First-principles data

Ti4GaC3 (P63/mmc), +2% biaxial strain in the (0001) plane by r2SCAN meta-GGA => length of lattice vector a 3.145 Å, cell length c 22.97 Å, mass density 5.017 g/cm3, ⟨d$_{NN}$⟩ 2.213 Å, shortest Ga–neighbor distance in the first coordination shell 2.831 Å, d$_{max}$ from Ga to its first coordination shell 3.145 Å [measured: unstrained Ti4GaC3 (P63/mmc): a = 3.069, c = 23.44 Å (single crystal, single-crystal X-ray diffraction)]
TaNbN2 (Cm) by r2SCAN meta-GGA => length of lattice vector a 13.27 Å, lattice parameter b 3.161 Å, cell length c 5.463 Å, mass density 9.594 g/cm3, ⟨d$_{NN}$⟩ 1.971 Å, cell angle beta (conventional cell) 114.2 degrees
C$_{4}$H$_{9}$NO$_{2}$Se (P$\bar{1}$, No. 2), uniaxially strained by -0.5% along [010] by r2SCAN+D3(BJ) => length of lattice vector a 5.188 Å, lattice parameter b 5.436 Å, cell length c 11.48 Å, mass density 2.014 g/cm3, ⟨d$_{NN}$⟩ 1.152 Å, shortest Se–neighbor distance in the first coordination shell 1.468 Å
C$_{8}$O$_{4}$Te$_{2}$ (Pnnm, No. 58), (001) in-plane biaxial strain of +2% by HSE06+D3 => length of lattice vector a 4.503 Å, lattice parameter b 9.042 Å, cell length c 12.04 Å, mass density 2.814 g/cm3, ⟨d$_{NN}$⟩ 1.378 Å, shortest C–neighbor distance in the first coordination shell 1.205 Å
Hf$_{5}$S$_{2}$Se$_{6}$Te$_{2}$ (P3m1, No. 156) by r2SCAN+D3(BJ) => length of lattice vector a 3.756 Å, cell length c 31.35 Å, mass density 7.308 g/cm3, ⟨d$_{NN}$⟩ 2.656 Å, shortest Te–neighbor distance in the first coordination shell 2.865 Å, d$_{max}$ from Te to its first coordination shell 2.875 Å
Rh$_{2}$CoAl$_{4}$ (P4/mmm, No. 123) by r2SCAN meta-GGA => length of lattice vector a 4.148 Å, cell length c 5.721 Å, mass density 6.286 g/cm3, ⟨d$_{NN}$⟩ 2.515 Å
delafossite InAgO$_{2}$ by HSE06 hybrid DFT => length of lattice vector a 3.300 Å, cell length c 18.91 Å, mass density 7.115 g/cm3, ⟨d$_{NN}$⟩ 2.108 Å, shortest Ag–neighbor distance in the first coordination shell 2.083 Å, d$_{max}$ from Ag to its first coordination shell 2.083 Å [measured: a = 3.276, c = 18.875 Å (3-layer polytype, powder X-ray diffraction)]
PdAuSb2 (P-3m1), at 4 GPa by r2SCAN meta-GGA => length of lattice vector a 4.233 Å, cell length c 5.521 Å, mass density 10.60 g/cm3, ⟨d$_{NN}$⟩ 2.746 Å, shortest Sb–neighbor distance in the first coordination shell 2.742 Å, d$_{max}$ from Sb to its first coordination shell 2.877 Å
TaWCo9Cu (R3m) by r2SCAN meta-GGA => length of lattice vector a 5.073 Å, cell length c 18.58 Å, mass density 11.53 g/cm3, ⟨d$_{NN}$⟩ 2.479 Å
VAu$_{2}$ (Cmcm, No. 63), (001) in-plane biaxial strain of -1% by DFT (PBEsol) => length of lattice vector a 8.333 Å, lattice parameter b 4.731 Å, cell length c 4.801 Å, mass density 15.61 g/cm3, ⟨d$_{NN}$⟩ 2.718 Å, shortest V–neighbor distance in the first coordination shell 2.718 Å [measured: VAu2 (Cmcm): a = 8.482, b = 4.81, c = 4.684 Å (diffraction, on the paper's own axes)]
Zr6AlGaN2 (Amm2) by r2SCAN meta-GGA => length of lattice vector a 8.913 Å, lattice parameter b 3.384 Å, cell length c 11.49 Å, mass density 6.440 g/cm3, ⟨d$_{NN}$⟩ 2.389 Å
WCrNi6 (Pmm2), -2% uniaxial strain along [010] by DFT (PBEsol) => length of lattice vector a 4.123 Å, lattice parameter b 4.848 Å, cell length c 4.377 Å, mass density 11.16 g/cm3, ⟨d$_{NN}$⟩ 2.400 Å, shortest Cr–neighbor distance in the first coordination shell 2.425 Å
W$_{4}$Te$_{7}$S (Pm, No. 6), (001) in-plane biaxial strain of -1.5% by r2SCAN+D3(BJ) => length of lattice vector a 6.073 Å, lattice parameter b 3.402 Å, cell length c 14.36 Å, mass density 9.302 g/cm3, ⟨d$_{NN}$⟩ 2.678 Å, shortest W–neighbor distance in the first coordination shell 2.501 Å
Ga2AlAs3 (I-4m2), +1.2% biaxial strain in the (001) plane by r2SCAN meta-GGA => length of lattice vector a 4.061 Å, cell length c 16.80 Å, mass density 4.688 g/cm3, ⟨d$_{NN}$⟩ 2.465 Å, shortest Al–neighbor distance in the first coordination shell 2.463 Å, d$_{max}$ from Al to its first coordination shell 2.463 Å
Pt$_{5}$Cu (P$\bar{6}$2m, No. 189) by r2SCAN meta-GGA => length of lattice vector a 4.733 Å, cell length c 4.593 Å, mass density 19.36 g/cm3, ⟨d$_{NN}$⟩ 2.732 Å, shortest Pt–neighbor distance in the first coordination shell 2.732 Å, d$_{max}$ from Pt to its first coordination shell 2.787 Å
CoFe (Cmme, No. 67) by DFT (PBEsol) => length of lattice vector a 2.774 Å, lattice parameter b 3.959 Å, cell length c 7.902 Å, mass density 8.784 g/cm3, ⟨d$_{NN}$⟩ 2.405 Å, shortest Fe–neighbor distance in the first coordination shell 2.405 Å [measured: CoFe (phase not stated): density = 8.3 g/cm³ (Permendur, nominal 50% Co)]
AlB2-type NbB2 (P6/mmm) by r2SCAN meta-GGA => length of lattice vector a 3.103 Å, cell length c 3.320 Å, mass density 6.871 g/cm3, ⟨d$_{NN}$⟩ 2.008 Å [measured: a = 3.089, c = 3.303 Å (AlB2 type (C32), ideal composition, X-ray diffraction), density = 6.97 g/cm³ (hexagonal)]
Au$_{2}$CoGeS$_{4}$ (Pmn2$_{1}$, No. 31), spin polarization neglected by r2SCAN meta-GGA => length of lattice vector a 7.408 Å, lattice parameter b 7.173 Å, cell length c 6.093 Å, mass density 6.706 g/cm3, ⟨d$_{NN}$⟩ 2.238 Å
Cu2HgSnSTe3 (Cm), +2% uniaxial strain along [010] by r2SCAN meta-GGA => length of lattice vector a 8.604 Å, lattice parameter b 8.804 Å, cell length c 7.289 Å, mass density 6.370 g/cm3, ⟨d$_{NN}$⟩ 2.486 Å, shortest Hg–neighbor distance in the first coordination shell 2.685 Å
Sr$_{2}$NiO$_{4}$ (Fd$\bar{3}$m, No. 227) by DFT (PBEsol) => length of lattice vector a 9.455 Å, mass density 4.682 g/cm3, ⟨d$_{NN}$⟩ 2.031 Å
C4H5NO4S (P-1) by HSE06+D3 => length of lattice vector a 6.394 Å, lattice parameter b 7.336 Å, cell length c 7.552 Å, mass density 1.796 g/cm3, ⟨d$_{NN}$⟩ 1.201 Å, shortest N–neighbor distance in the first coordination shell 1.047 Å [measured: a = 6.331, b = 7.472, c = 7.715 Å (150 K, X-ray diffraction, on the paper's own axes)]
Ni$_{2}$GaSnAl (P2/m, No. 10) by r2SCAN meta-GGA => length of lattice vector a 5.008 Å, lattice parameter b 4.145 Å, cell length c 7.182 Å, mass density 7.413 g/cm3, ⟨d$_{NN}$⟩ 2.463 Å, cell angle beta (conventional cell) 90.41 degrees
LaAu$_{6}$Si$_{2}$ (P4/mmm, No. 123), (001) in-plane biaxial strain of -0.8% by r2SCAN meta-GGA => length of lattice vector a 4.407 Å, cell length c 8.659 Å, mass density 13.59 g/cm3, ⟨d$_{NN}$⟩ 2.661 Å, shortest La–neighbor distance in the first coordination shell 3.263 Å, d$_{max}$ from La to its first coordination shell 3.338 Å
Ni5Cu4Sn2Sb (P3m1) by r2SCAN meta-GGA => length of lattice vector a 4.222 Å, cell length c 10.35 Å, mass density 9.427 g/cm3, ⟨d$_{NN}$⟩ 2.540 Å
La$_{2}$CoNiCu$_{2}$Si$_{4}$ (P4mm, No. 99), (110) in-plane biaxial strain of -1.5% by r2SCAN meta-GGA => length of lattice vector a 4.119 Å, cell length c 9.561 Å, mass density 6.501 g/cm3, ⟨d$_{NN}$⟩ 2.501 Å, shortest Cu–neighbor distance in the first coordination shell 2.436 Å, d$_{max}$ from Cu to its first coordination shell 2.463 Å
TaWMo$_{2}$Se$_{8}$ (Imm2, No. 44) by r2SCAN+D3(BJ) => length of lattice vector a 3.344 Å, lattice parameter b 25.86 Å, cell length c 5.789 Å, mass density 7.885 g/cm3, ⟨d$_{NN}$⟩ 2.537 Å
CaLa2GeO6 (R-3) by HSE06 hybrid DFT => length of lattice vector a 5.788 Å, cell length c 13.55 Å, mass density 6.163 g/cm3, ⟨d$_{NN}$⟩ 2.036 Å
MgZn$_{5}$S$_{6}$ (C222, No. 21), uniaxially strained by -3% along [001] by r2SCAN meta-GGA => length of lattice vector a 5.495 Å, lattice parameter b 16.50 Å, cell length c 5.266 Å, mass density 3.782 g/cm3, ⟨d$_{NN}$⟩ 2.339 Å, shortest Mg–neighbor distance in the first coordination shell 2.416 Å
Mg$_{6}$Pd$_{2}$AlGa (Pmm2, No. 25), uniaxially strained by -1% along [010] by r2SCAN meta-GGA => length of lattice vector a 4.502 Å, lattice parameter b 7.837 Å, cell length c 5.364 Å, mass density 3.995 g/cm3, ⟨d$_{NN}$⟩ 2.599 Å, shortest Ga–neighbor distance in the first coordination shell 2.501 Å
C$_{2}$N$_{2}$S$_{2}$Se (Pnma, No. 62), (001) in-plane biaxial strain of +2.4% by r2SCAN+D3(BJ) => length of lattice vector a 9.879 Å, lattice parameter b 13.22 Å, cell length c 4.210 Å, mass density 2.357 g/cm3, ⟨d$_{NN}$⟩ 1.462 Å, shortest C–neighbor distance in the first coordination shell 1.163 Å [measured: C2N2S2Se (Pnma): a = 9.89, b = 13.036, c = 4.423 Å (diffraction structure refinement, on the paper's own axes)]
HfTi$_{2}$Te$_{6}$ (P$\bar{3}$1m, No. 162) by r2SCAN+D3(BJ) => length of lattice vector a 6.668 Å, cell length c 6.597 Å, mass density 6.797 g/cm3, ⟨d$_{NN}$⟩ 2.789 Å, shortest Hf–neighbor distance in the first coordination shell 2.846 Å, d$_{max}$ from Hf to its first coordination shell 2.846 Å
Ge5Si7C4 (Pm), at 15 GPa by r2SCAN meta-GGA => length of lattice vector a 6.898 Å, lattice parameter b 3.361 Å, cell length c 10.27 Å, mass density 4.498 g/cm3, ⟨d$_{NN}$⟩ 2.013 Å, shortest Si–neighbor distance in the first coordination shell 1.851 Å